Al2BeSiN4 (I-4); r2SCAN; formation energy per atom -1.48 eV per atom
Al33ZnCo13Ti12 (P4/mmm); r2SCAN; modulus of rigidity 99 GPa; Young's modulus 242 GPa
Sc3Bi5O12 (I-43m); r2SCAN; B_0 79 GPa
Sn2GeO6 (P42/mnm); HSE06; volume 11.1 A^3/atom
WTe4O5F20 (P-1); r2SCAN+rVV10; modulus of rigidity 8 GPa; Young's modulus 20 GPa
PtHo (Pnma), (210) face; r2SCAN; γ_surf 1.19 J m-2
Sn3Ba9K2O4 (Cmmm), (010) face; r2SCAN (remark: on (010), N next to Ba and K, H to O); dissociative chemisorption energy of NH3 with fragments on neighbouring sites at the r²SCAN level -0.78 eV
Sn2Sr2Li2Te5 (P-3m1); r2SCAN+rVV10; calculated E_g^dir 1.04 eV
V2MgRb2Cs4PoO8 (P-3m1); r2SCAN; mass density 4.01 g/cm³; energy relative to competing phases 27 meV atom⁻¹; E_coh 4.51 eV per atom
ordered AlSb0.5As0.5 (Pmm2), point defect H_i; r2SCAN+rVV10, against HSE06's band edges; formation energy of interstitial H⁺ with the Fermi level at the valence band maximum 1.82 eV
SnIn2AcBa4O10 (P4/mmm); r2SCAN; formation energy per atom -2.55 eV per atom
CuPdEr3 (R3), (10-11) face; r2SCAN; γ_surf 1.13 J m-2
Ga5InS6 (Cm); HSE06; calculated E_g^dir 2.58 eV; calculated fundamental gap including spin–orbit effects 2.58 eV
Ni2GeAs2TeO12 (P312); HSE06; site magnetic moment (max.) 1.77 μB; net magnetization 0.00 T; ferromagnetic stabilization energy relative to the lowest competing magnetic order -5 meV per magnetic atom
La4Si2O7Se3 (I41/amd), point defect N_O; the study of a defect (r2SCAN, against HSE06's band edges, with one trapped carrier's self-interaction removed); formation energy of the defect with the Fermi level at mid-gap, under growth conditions that favour it 0.21 eV
niobyl phosphate (P4/nmm); HSE06; volume 12.2 A^3/atom; vs expt.: NbO(PO4) (P4/n): volume 11.97 Å³/atom (diffraction)